Simulation summary

[DFT-PBEsol] Y3ScSi6N8O6 (space group Cm, #8), -0.5% strain applied along the [100] axis: a-axis length = 10.57 Å, lattice constant b = 10.72 Å, c lattice constant = 4.848 Å, density ρ = 4.159 g/cc, mean distance to the closest neighbouring atom = 1.782 Å, minimum distance from Y to its nearest neighbors = 2.325 Å
[DFT-PBEsol] tetragonal tungsten disilicide (space group I4/mmm, #139), +1% strain applied along the [001] axis: a-axis length = 3.198 Å, c lattice constant = 7.898 Å, density ρ = 9.866 g/cc, mean distance to the closest neighbouring atom = 2.612 Å, minimum distance from Si to its nearest neighbors = 2.612 Å, longest Si–neighbour distance in the first coordination sphere = 2.643 Å [measured: unstrained WSi2 (C11b, I4/mmm): density = 9870 kg/m³; unstrained WSi2 (MoSi2 type, I4/mmm): a = 3.218, c = 7.896 Å]
[PBE+U] Rb5Fe2NiO6 (space group I-42d, #122): a-axis length = 8.723 Å, c lattice constant = 15.02 Å
[DFT-PBEsol] NbVO4 (space group Pmn21, #31), +1.5% strain applied along the [010] axis: a-axis length = 2.974 Å, lattice constant b = 9.507 Å, c lattice constant = 4.631 Å, density ρ = 5.272 g/cc, mean distance to the closest neighbouring atom = 1.919 Å, minimum distance from Nb to its nearest neighbors = 1.865 Å
[DFT-PBEsol] HfTa3O8 (space group Pmmm, #47), -1.5% strain applied along the [010] axis: a-axis length = 3.007 Å, lattice constant b = 6.792 Å, c lattice constant = 6.941 Å, density ρ = 9.948 g/cc, mean distance to the closest neighbouring atom = 2.014 Å, minimum distance from O to its nearest neighbors = 1.986 Å
[DFT-r2SCAN] Sc2InGaS6 (space group P-6m2, #187): a-axis length = 4.070 Å, c lattice constant = 15.37 Å, density ρ = 3.517 g/cc, mean distance to the closest neighbouring atom = 2.500 Å
[DFT-PBE] antiperovskite Cr3GaN (space group Pm-3m, #221), -1.5% strain applied along the [111] axis: a-axis length = 3.817 Å, density ρ = 7.162 g/cc, mean distance to the closest neighbouring atom = 2.063 Å, minimum distance from Cr to its nearest neighbors = 1.908 Å, longest Cr–neighbour distance in the first coordination sphere = 1.908 Å, mean ε_trans = 0.528 % [measured: unstrained Cr3GaN (cubic antiperovskite, Pm-3m): a = 3.879 Å]
[DFT-PBEsol] Fe2PdNi (space group P3m1, #156): a-axis length = 2.583 Å, c lattice constant = 8.388 Å, density ρ = 9.483 g/cc, mean distance to the closest neighbouring atom = 2.511 Å, minimum distance from Pd to its nearest neighbors = 2.583 Å, longest Pd–neighbour distance in the first coordination sphere = 2.645 Å
[DFT-PBEsol] Sn4S7Te (space group R3m), +2% biaxial strain in the (0001) plane: a-axis length = 7.656 Å, c lattice constant = 17.70 Å, density ρ = 4.585 g/cc, mean distance to the closest neighbouring atom = 2.606 Å, minimum distance from Sn to its nearest neighbors = 2.572 Å, longest Sn–neighbour distance in the first coordination sphere = 2.890 Å
[DFT-PBE] In2AlN3 (space group Cmc21, #36), at 10 GPa: a-axis length = 3.330 Å, lattice constant b = 17.58 Å, c lattice constant = 5.397 Å, density ρ = 6.279 g/cc, mean distance to the closest neighbouring atom = 2.000 Å, minimum distance from In to its nearest neighbors = 2.103 Å
[rev-vdW-DF2] PbCuO2 (space group P4/nmm, #129): a-axis length = 3.862 Å, c lattice constant = 8.535 Å, density ρ = 7.898 g/cc, mean distance to the closest neighbouring atom = 2.055 Å, minimum distance from Pb to its nearest neighbors = 2.320 Å, longest Pb–neighbour distance in the first coordination sphere = 2.320 Å
[DFT-PBEsol] CeZr (space group R-3m), +0.5% biaxial strain in the (0001) plane: a-axis length = 3.223 Å, c lattice constant = 16.04 Å, density ρ = 7.983 g/cc, mean distance to the closest neighbouring atom = 3.223 Å, minimum distance from Ce to its nearest neighbors = 3.223 Å, longest Ce–neighbour distance in the first coordination sphere = 3.258 Å
[DFT-PBEsol] barium iron niobate (space group P4/mmm, #123), under biaxial strain of +0.75% in the (001) plane: a-axis length = 4.023 Å, c lattice constant = 8.200 Å, density ρ = 6.499 g/cc, mean distance to the closest neighbouring atom = 2.144 Å, minimum distance from O to its nearest neighbors = 1.956 Å, longest O–neighbour distance in the first coordination sphere = 2.144 Å
[DFT-PBE] Ti4Cr2Ge5 (space group Ibam, #72): a-axis length = 7.862 Å, lattice constant b = 16.55 Å, c lattice constant = 5.050 Å
[DFT-PBE] ScInN2 (space group C2, #5): a-axis length = 5.665 Å, lattice constant b = 9.751 Å, c lattice constant = 5.665 Å, density ρ = 6.348 g/cc, mean distance to the closest neighbouring atom = 2.263 Å, ∠(a, c) of the conventional cell = 109.6 deg
[DFT-PBEsol] rock-salt cupric oxide, at 16 GPa: a-axis length = 4.085 Å, density ρ = 7.751 g/cc, mean distance to the closest neighbouring atom = 2.042 Å, minimum distance from O to its nearest neighbors = 2.042 Å, longest O–neighbour distance in the first coordination sphere = 2.042 Å, (V − V_0)/V_0 = -6.351 % [measured: CuO (monoclinic, C2/c) at ambient pressure: density = 6.45 g/cm³ (293 K)]
[DFT-PBE] VTaCSi (space group R3m), +1% uniaxial strain along [0001]: a-axis length = 3.028 Å, c lattice constant = 19.67 Å, density ρ = 8.674 g/cc, mean distance to the closest neighbouring atom = 2.232 Å, minimum distance from C to its nearest neighbors = 2.028 Å, longest C–neighbour distance in the first coordination sphere = 2.173 Å
[DFT-PBEsol] Mo7RuN8 (space group P-3m1, #164), under biaxial strain of -1% in the (0001) plane: a-axis length = 2.803 Å, c lattice constant = 22.65 Å, density ρ = 9.535 g/cc, mean distance to the closest neighbouring atom = 2.129 Å, minimum distance from Ru to its nearest neighbors = 2.198 Å, longest Ru–neighbour distance in the first coordination sphere = 2.198 Å
[DFT-PBE] hexagonal manganese telluride: a-axis length = 4.099 Å, c lattice constant = 6.446 Å, density ρ = 6.462 g/cc, mean distance to the closest neighbouring atom = 2.863 Å [measured: a = 4.12, c = 6.69 Å (NiAs type), density = 6 g/cm³ (hexagonal, 298 K)]
[DFT-r2SCAN] Zr3HfO8 (space group P4/mmm, #123), at 1.5 GPa: a-axis length = 3.586 Å, c lattice constant = 10.14 Å, density ρ = 7.384 g/cc, mean distance to the closest neighbouring atom = 2.195 Å, minimum distance from Hf to its nearest neighbors = 2.190 Å, longest Hf–neighbour distance in the first coordination sphere = 2.190 Å
[DFT-PBEsol] stannite Cu2MnSnS4 (space group I-42m), +2.25% biaxial strain in the (001) plane: a-axis length = 5.550 Å, c lattice constant = 10.37 Å, density ρ = 4.459 g/cc, mean distance to the closest neighbouring atom = 2.324 Å, minimum distance from S to its nearest neighbors = 2.294 Å, longest S–neighbour distance in the first coordination sphere = 2.463 Å [measured: unstrained Cu2MnSnS4 (I-42m): a = 5.548, c = 10.844 Å (single crystal, 293 K, single-crystal X-ray diffraction); unstrained Cu2MnSnS4 (tetragonal, I-42m): density = 4.343 g/cm³ (X-ray density)]
[PBE+U] pauflerite (VSO5): a-axis length = 7.251 Å, lattice constant b = 6.395 Å, c lattice constant = 7.471 Å [measured: a = 7.389, b = 6.274, c = 7.079 Å (diffraction, on the paper's own axes)]
[DFT-PBEsol] theta-alumina, under biaxial strain of +1% in the (001) plane: a-axis length = 11.93 Å, lattice constant b = 2.950 Å, c lattice constant = 5.610 Å, density ρ = 3.538 g/cc, mean distance to the closest neighbouring atom = 1.797 Å, minimum distance from O to its nearest neighbors = 1.762 Å [measured: Al2O3 (C2/m): a = 11.86, c = 5.63 Å (powder, X-ray diffraction, on the paper's own axes); unstrained Al2O3 (θ, C2/m): density = 3600 kg/m³, or 3.6 g/cm³ (approximate value)]
[DFT-PBEsol] high tridymite (silica), -0.8% strain applied along the [0001] axis: a-axis length = 5.271 Å, c lattice constant = 8.514 Å, density ρ = 1.948 g/cc, mean distance to the closest neighbouring atom = 1.607 Å, minimum distance from O to its nearest neighbors = 1.604 Å, longest O–neighbour distance in the first coordination sphere = 1.609 Å [measured: unstrained SiO2 (high tridymite, P63/mmc): a = 5.03, c = 8.22 Å (high-temperature form), density = 2.2 g/cm³ (high-temperature form)]
[DFT-PBEsol] InGa2AlO6 (space group Cm, #8), +2% strain applied along the [010] axis: a-axis length = 12.31 Å, lattice constant b = 3.157 Å, c lattice constant = 5.911 Å, density ρ = 5.608 g/cc, mean distance to the closest neighbouring atom = 1.881 Å, minimum distance from O to its nearest neighbors = 1.830 Å
[DFT-PBEsol] BaSrCr2O6 (space group Fm-3m, #225): a-axis length = 7.681 Å, density ρ = 6.229 g/cc, mean distance to the closest neighbouring atom = 2.079 Å, minimum distance from Ba to its nearest neighbors = 2.716 Å, longest Ba–neighbour distance in the first coordination sphere = 2.716 Å
[rev-vdW-DF2] SiCN2H5BrCl2 (space group Pmm2), at 2 GPa: a-axis length = 5.313 Å, lattice constant b = 5.646 Å, c lattice constant = 5.525 Å, density ρ = 2.244 g/cc, mean distance to the closest neighbouring atom = 1.499 Å, minimum distance from C to its nearest neighbors = 1.090 Å
[DFT-PBE] Mg6ZnS7 (space group R-3m): a-axis length = 3.683 Å, c lattice constant = 63.09 Å, density ρ = 2.928 g/cc, mean distance to the closest neighbouring atom = 2.600 Å
[DFT-PBE] In2Ga5AlN8 (space group P3m1, #156), under biaxial strain of -1.6% in the (0001) plane: a-axis length = 3.238 Å, c lattice constant = 21.76 Å, density ρ = 6.028 g/cc, mean distance to the closest neighbouring atom = 1.968 Å, minimum distance from Al to its nearest neighbors = 1.875 Å, longest Al–neighbour distance in the first coordination sphere = 1.956 Å
[PBE+D3(BJ)] W4SeS7 (space group Cm, #8), under biaxial strain of -2.4% in the (100) plane: a-axis length = 25.23 Å, lattice constant b = 3.092 Å, c lattice constant = 5.353 Å, density ρ = 8.452 g/cc, mean distance to the closest neighbouring atom = 2.403 Å, minimum distance from W to its nearest neighbors = 2.389 Å
[DFT-PBEsol] BST50 (space group Pmm2, #25): a-axis length = 3.935 Å, lattice constant b = 7.865 Å, c lattice constant = 3.971 Å, density ρ = 5.630 g/cc, mean distance to the closest neighbouring atom = 2.084 Å
[DFT-PBE] ZrMoN2 (space group P-3m1): a-axis length = 2.972 Å, c lattice constant = 5.846 Å, density ρ = 7.989 g/cc, mean distance to the closest neighbouring atom = 2.230 Å, minimum distance from Zr to its nearest neighbors = 2.305 Å, longest Zr–neighbour distance in the first coordination sphere = 2.305 Å